DFT results

- wurtzite LiI: G0W0 with spin-orbit coupling calculated bandgap energy 6.45 eV [observed: LiI (P63mc): optical gap 6.12 eV (film, exciton spectrum)]
- Sc2TeO6 (space group P4_2/mnm): hybrid DFT (HSE06) calculated bandgap energy 4.35 eV
- Sb2Te2S (space group R-3m): TASK calculated bandgap energy 0.71 eV
- Co2Ta4C (space group Fd-3m): DFT (r2SCAN) calculated bandgap energy 0.00 eV
- chalcopyrite CuGaS2 (space group I-42d): HSE06+D3 calculated bandgap energy 2.34 eV [observed: band gap 2.4 eV]
- ordered Sr0.25Ca0.75SnO3 (space group Pm): r²SCAN+rVV10 calculated bandgap energy 3.11 eV
- NbTaO5 (space group Pnma): hybrid DFT (HSE06) calculated bandgap energy 3.98 eV
- Ag3In2GaSe6 (space group C2): hybrid DFT (HSE06) calculated bandgap energy 1.09 eV
- La2SeS2 (space group P-3m1): an optimally tuned hybrid with spin-orbit coupling calculated bandgap energy 3.44 eV
- Pd3Te4 (space group P-3m1): r²SCAN+rVV10 calculated bandgap energy 0.00 eV [observed: Pd1.5Te2 (alloy): band gap 0 eV (a metal, no gap)]
- RbAs (space group P212121): hybrid DFT (HSE06) calculated bandgap energy 1.25 eV
- CrSr5N5 (space group C2/m): hybrid DFT (HSE06) calculated bandgap energy 0.59 eV
- ZnCu2GeSe2S2 (space group Pmn2_1): DD-RSH-CAM with spin-orbit coupling calculated bandgap energy 1.97 eV [observed: ZnCu2GeSe2S2 (alloy, I-4): band gap 1.69 eV (film, external quantum efficiency edge)]
- AlCdSbTe (space group Pmn2_1): r²SCAN+rVV10 calculated bandgap energy 1.54 eV
- Li2SrPbO4 (space group I-42m): hybrid DFT (HSE06) calculated bandgap energy 2.95 eV
- Ga2InAu2 (space group P-3m1): r²SCAN+rVV10 calculated bandgap energy 0.00 eV
- antiperovskite Li3OBr: hybrid DFT (HSE06) calculated bandgap energy 5.88 eV
- Pb3Ba2O8 (space group C2/m): hybrid DFT (HSE06) calculated bandgap energy 2.46 eV
- BaSr2Ti2O7 (space group I4/mmm): hybrid DFT (HSE06) calculated bandgap energy 3.35 eV
- InSb3S6 (space group Cmc2_1): r²SCAN+rVV10 calculated bandgap energy 1.60 eV
- AgAlSiTe4 (space group I-4): hybrid DFT (HSE06) calculated bandgap energy 1.79 eV
- CdMg2Te3 (space group Cc): hybrid DFT (HSE06) calculated bandgap energy 2.71 eV
- ZnSb4O9 (space group P2/c): hybrid DFT (HSE06) calculated bandgap energy 3.56 eV
- Ag2TeS3 (space group Cc): hybrid DFT (HSE06) calculated bandgap energy 2.27 eV